DFT results

self-consistent phonons (a learned potential corrected by r2SCAN, on DFT's structure as the potential relaxed it when warm) run on wurtz-stannite AgCd2GaS4 finished: vibrational free energy at 300 K by SCPH in a potential corrected to r2SCAN = -25.9 meV per atom, volume at 300 K by SCPH in a potential corrected to r2SCAN = 23.64 Å³ per atom, anharmonicity σ at 300 K by SCPH in a potential corrected to r2SCAN = 0.271 [lab value: volume 23.30 Å³/atom (293 K, diffraction)]